DFT results

1. Zr₂Fe₃Ga (P6₃/mmc): PW91 magnetic moment 0.6 μB/atom
2. Zr₂Ge₂PBr (P4mm): PBE cell volume per atom 19 A^3/atom
3. CoPdNi2Si8 (Cm): SCAN electronic density of states near the Fermi level (within about 0.4 eV) 0.193 states/eV per atom
4. Mg₂SSe (P4̄m2): PBEsol ε_s 7
5. HfWMo2N4 (C2/m), +3% biaxial strain in the (001) plane, other dimensions held: r2SCAN avg. NN distance r_NN 2.221 angstrom, shortest center-to-vertex distance in the W coordination polyhedron 2.248 angstrom, longest W bond length in the first coordination shell 2.250 angstrom
6. Ta₃Nb₄VN₈ (Cm), -2.4% isotropic strain within the (001) plane: r2SCAN longest Ta bond length in the first coordination shell 2.263 angstrom, (001) out-of-plane strain 1.061 %
7. defect chalcopyrite cadmium gallium selenide, -1% isotropic strain within the (001) plane: rSCAN hole effective mass m_h* harmonically averaged over directions 0.348 m₀
8. CsRbBr2 (R-3m): PBE theoretical density 3.353 g/cm3, avg. NN distance r_NN 3.573 angstrom, lattice parameter a 5.092 angstrom, c-axis lattice parameter 25.01 angstrom, mean distance between the bromine site and the 6 closest atoms 3.605 angstrom
9. BeIBr (Ima2), -2.4% biaxial strain in the (001) plane: r2SCAN+D3(BJ) longest I bond length in the first coordination shell 2.408 angstrom, (001) out-of-plane strain 2.126 %
10. rock salt niobium carbide: PBE cell volume per atom 11 A^3/atom [observed: volume = 11.16 Å³/atom (diffraction)]
11. InGa₅N₆ (P31m), +2% (101̄0) biaxial strain, out-of-plane dimension fixed: PBEsol hole effective mass m_h* harmonically averaged over directions 0.311 m₀, energy relative to the unstrained structure 11.88 meV atom⁻¹, mean in-plane normal stress in the tension-positive convention 7.824 GPa
12. boron arsenide, 2D sheet: MACE-MPA-0+D3(BJ) (machine-learned potential) (remark: without LO-TO splitting) highest phonon wavenumber at q = 0 (without LO–TO splitting) 537 cm⁻¹
13. TiCo₂Bi (Fm3̄m): LDA lowest ω_opt(Γ) (< 0 if imaginary) -91.48 cm⁻¹
14. Mg₂CdZn₂Se₅ (Imm2): MACE-MPA-0 (machine-learned potential) G_VRH 18.99 GPa, Young's modulus (Voigt–Reuss–Hill average) 50.32 GPa, Poisson's ratio (Voigt–Reuss–Hill average) 0.325, v_L (polycrystal) 4.110 km s⁻¹, speed of sound (shear waves, polycrystal) 2.093 km s⁻¹, Debye temperature Θ_D from the average sound velocity 234.8 K
15. Ga₄PAsSb₂ (Cm), -0.8% isotropic strain within the (001) plane: PBEsol longest As bond length in the first coordination shell 2.467 angstrom, (001) out-of-plane strain 0.598 %
16. MoPt (P-6m2), -2% biaxial strain in the (0001) plane: MEAM (force field) cell volume per atom 15 A^3/atom